At the DFT (PBEsol) level, cubic Ca₂Ge (biaxially strained by +0.75% in the (001) plane) shows a volume of 30 Å^3/atom. Experiment gives unstrained Ca2Ge (P63mc) a volume of 31.39 Å³/atom (diffraction).
At the HSE06 hybrid DFT level, fluorite-type PtSn2 (Fm-3m) (+1% biaxial strain in the (111) plane) (remark: without LO-TO splitting) shows a highest phonon wavenumber at q = 0 (without LO–TO splitting) of 146 1/cm.
According to r2SCAN meta-GGA, Ti4CoAg (P4/mmm) (remark: without LO-TO splitting) has a highest phonon wavenumber at q = 0 (without LO–TO splitting) of 328 1/cm.
At the PET-OMat-S (machine-learned potential) level, Na₂LaScSeS₃ (#6) (biaxially strained by +2% in the (010) plane) shows an energy relative to the unstrained structure of 4.873 meV per atom and a mean in-plane stress (negative in compression) of 1.598 GPa.
At the PBEsol+DMFT level, Fe2Pd4CuPt (Cmmm) shows a maximum long-time d-shell magnetic moment in the paramagnetic phase of 2.982 μ_B and a maximum equal-time d-shell moment of 3.085 μ_B.
According to PET-OMAD-S (machine-learned potential), KLiCu₂Br₄ (#23) (remark: without LO-TO splitting) has a highest phonon wavenumber at q = 0 (without LO–TO splitting) of 305 1/cm.
At the AM05 level, MgZnO₂ (#160) (under 4 GPa pressure) (remark: without LO-TO splitting) shows a highest phonon wavenumber at q = 0 (without LO–TO splitting) of 561 1/cm.
According to PET-MAD-S 1.6 (machine-learned potential), RbNaS (#129) (uniaxially strained by -0.5% along [001]) has an energy relative to the unstrained structure of 0.052 meV per atom and a uniaxial stress σ (positive in tension) of -0.122 GPa.
According to r2SCAN meta-GGA, γ-Ge3N4 (Fd-3m) (+3% uniaxial strain along [111], other dimensions held) has an energy relative to the unstrained structure of 15.12 meV per atom and a uniaxial stress σ (positive in tension) of 15.87 GPa.
At the r2SCAN meta-GGA level, Cd₄MgS₅ (#160) shows a lowest optical-branch frequency at the BZ center (negative for an imaginary mode) of 29.99 1/cm, a Tr(κL)/3 at room temperature of 9.741 W/m-K, a κL perpendicular to c at room temperature of 10.94 W/m-K, a c-axis phonon thermal conductivity κph at room temperature of 7.351 W/m-K and a directionally averaged lattice thermal conductivity at room temperature without isotope scattering of 10.09 W/m-K.
According to DFT (PBEsol), Ba3Hf2O7 (I4/mmm) (+1.5% biaxial strain in the (100) plane, other dimensions held) has an energy relative to the unstrained structure of 6.812 meV per atom and a mean in-plane stress (negative in compression) of 4.471 GPa.
According to DFT (PBEsol), Hg3SeTe2 (I-4m2) has a volume of 33 Å^3/atom.
According to DFT (PBEsol), ScGe₂ (#63) (biaxially strained by +1% in the (001) plane) has a lowest optical-branch frequency at the BZ center (negative for an imaginary mode) of 84.01 1/cm.
At the DFT (PBEsol) level, Na₂AgAsSe₄ (#82) shows a formation energy from the elements of -0.4 eV per atom.
At the r2SCAN meta-GGA level, BaAg₂HfS₄ (#23) shows a static relative permittivity of 13.
At the DFT-LDA level, Cu2PbTe3 (Imm2) shows a lowest optical-branch frequency at the BZ center (negative for an imaginary mode) of 39.12 1/cm.
According to DFT (PBEsol), Ag₂HgSnSTe₃ (#8) (remark: without LO-TO splitting) has a highest phonon wavenumber at q = 0 (without LO–TO splitting) of 289 1/cm.
According to SCAN, V2AlC (R3m) has a density of states within about 0.2 eV of the Fermi energy of 0.524 states/eV per atom and an average Fermi velocity of 3.360 10⁵ m/s.
At the r2SCAN meta-GGA level, La₂SnSe₄ (#12) shows a harmonic average of the effective mass of holes over crystal directions of 0.825 m0.
At the DD-RSH-CAM level, Ti2Pt2InSb (I-42d) shows a calculated lowest direct bandgap of 1.036 eV.
According to DFT (PBEsol), BaCa₃Se₄ (#123) (under 2 GPa pressure) has a volume of 27 Å^3/atom.
According to HSE06 hybrid DFT, ScPdCuSn (#216) has a volume of 17 Å^3/atom.
According to HSE06 hybrid DFT, Ti₃Au (#123) (biaxially strained by -1% in the (001) plane) has a lowest optical-branch frequency at the BZ center (negative for an imaginary mode) of 105.0 1/cm.
At the DFT (PBEsol) level, Cu₃Ag₃Al₂ (#189) (keeping the Au₃Ag₃Al₂ lattice) shows a density of states within about 0.2 eV of the Fermi energy of 0.270 states/eV per atom.
At the AK13 level, SrZn₂O₃ (#71) shows a relative permittivity εr (electronic contribution, averaged over directions) of 3.899 and a directionally averaged long-wavelength refractive index of 1.975.
According to MACE-MPA-0+D3(BJ) (machine-learned potential), Cu₈SeO₃ (#216) has a maximum zone-centre vibrational frequency of the computational cell of 702.7 1/cm.
At the DFT (PBEsol) level, Sc₅Te (#123) shows a volume of 23 Å^3/atom.
At the PET-OMat-S (machine-learned potential) level, YSc2AlN4 (R-3m) (-1.6% biaxial strain in the (10-10) plane) shows a lowest optical-branch frequency at the BZ center (negative for an imaginary mode) of 133.4 1/cm.
According to DFT-LDA, Au₂PdIn (#139) has a density of states within about 0.2 eV of the Fermi energy of 0.356 states/eV per atom and an average Fermi velocity of 9.725 10⁵ m/s.
At the PET-OMat-S (machine-learned potential) level, Pb₃HgS₂Te₂ (#156) (remark: without LO-TO splitting) shows a highest phonon wavenumber at q = 0 (without LO–TO splitting) of 212 1/cm.
At the DFT (PBEsol) level, LiAlSnS₄ (#82) shows a volume of 23 Å^3/atom.
At the r2SCAN meta-GGA level, Ti (P6/mmm) (-1.2% uniaxial strain along [1-100]) (remark: without LO-TO splitting) shows a highest phonon wavenumber at q = 0 (without LO–TO splitting) of 236 1/cm.